Calculated properties

PET-OMat-S (machine-learned potential) predicts that Co5 Ge3 Ni3 Si1 [No. 156] has a lowest optical phonon at the zone centre (negative if imaginary) of 66.84 cm⁻¹. PET-OMAD-S (machine-learned potential) gives As1 In1 Pd2 [No. 31] a lowest optical phonon at the zone centre (negative if imaginary) of 73.64 cm⁻¹. MACE-MPA-0 (machine-learned potential) gives YBiV2O8 [I-4] a lowest optical phonon at the zone centre (negative if imaginary) of 76.47 cm⁻¹. MACE-MPA-0+D3(BJ) (machine-learned potential) gives O3 Sn1 Sr1 [No. 221] (on the lattice of SrTiO3) a lowest optical phonon at the zone centre (negative if imaginary) of 125.3 cm⁻¹. GGA-PBEsol predicts that B1 Be2 F2 K1 O3 [No. 155] (started as R32) has a lowest optical phonon at the zone centre (negative if imaginary) of 77.43 cm⁻¹, a mean electronic relative permittivity of 2.221, a long-wavelength refractive index (mean over directions) of 1.490 and a birefringence (extraordinary less ordinary index) of -0.092. As measured, it has a refractive index of 1.4044 (at 400 nm, along c) and a size of the birefringence of 0.08 (single crystal, at 200 nm). PET-OMAD-S (machine-learned potential) gives C6 Nb1 Ta4 W1 [No. 156] a lowest optical phonon at the zone centre (negative if imaginary) of 31.25 cm⁻¹. MACE-MPA-0 (machine-learned potential) predicts that InScY4N6 [P-6m2] has a lowest optical phonon at the zone centre (negative if imaginary) of 86.61 cm⁻¹. MACE-MPA-0 (machine-learned potential) gives Cr3 P1 Si1 [No. 113] a lowest optical phonon at the zone centre (negative if imaginary) of -109.1 cm⁻¹.